DFT results

With HSE06, we obtain for PbTa2O6 (P-31m) a calculated band gap Eg of 4.00 eV.
With r²SCAN, we obtain for BaPtSb (P-6m2) a lowest plasma energy Ep over electric-field directions of 1.58 eV, a solar absorptivity of a planar surface of 52 %, a −Re(ε)/Im(ε) at a wavelength of 633 nm of 0.43, a reflectance (633 nm) of 53 %, a daylight transmittance at a film thickness of 10 nm of 56 % and a ΔR between polarizations at 633 nm of 40 points.
With r²SCAN+rVV10, we obtain for LiGeI3 (Imm2) a crystallographic density Dx of 4.76 g cm⁻³ and an energy of cohesion of 2.71 eV per atom.
Calculations on VO2F (vanadium dioxyfluoride) (Cc, monoclinic) with r²SCAN yield a crystallographic density Dx of 3.44 g cm⁻³ and an energy of cohesion of 5.45 eV per atom.
Calculations on Mg2Cd (I4/mmm) with PBEsol yield an average volume per atom of 21.4 Å³ per atom.
With HSE06, we obtain for AgNaS4Y2 (Imma, orthorhombic) a calculated band gap Eg of 2.74 eV.
Calculations on PoS2 (R-3m, rhombohedral) with r²SCAN+D4 yield a crystallographic density Dx of 5.64 g cm⁻³ and an E_compound − E_competing phases of -59 meV atom⁻¹.
Calculations on BaCo2Ge2O7 (Cmcm, orthorhombic) with r²SCAN yield an enthalpy of formation of -1.87 eV per atom.
With r²SCAN, we obtain for Sc3AlN (Pm-3m) a ρph(300 K) along the best-conducting direction (r2SCAN) of 22.66 micro-ohm cm, a resistivity ratio of the least conductive to the most conductive direction at the r2SCAN level of 1, a Ziman resistivity ρe-ph at T = 77 K of 1.74 micro-ohm cm, a temperature coefficient of the phonon-limited resistivity at 300 K in r2SCAN of 0.418 % per K, a r2SCAN Drude scattering time τ at 300 K of 22.5 fs and a plasma energy ħω_p (r2SCAN) of 3.10 eV.
Calculations on CuGaI4 (Pban) with vdW-DF-cx yield an average volume per atom of 34.2 Å³ per atom. Experiment gives CuGaI4 (I-4) a volume of 35.91 Å³/atom (diffraction).
Calculations on LiRbSn2Te3 (R3m, rhombohedral) with r²SCAN+rVV10 (remark: without LO-TO splitting) yield a maximum zone-center phonon frequency (no LO-TO splitting) of 343 cm⁻¹.
With r²SCAN with spin-orbit coupling, we obtain for YGaI (R-3m) an E_inv (r2SCAN, negative for inverted bands) of 0.92 eV.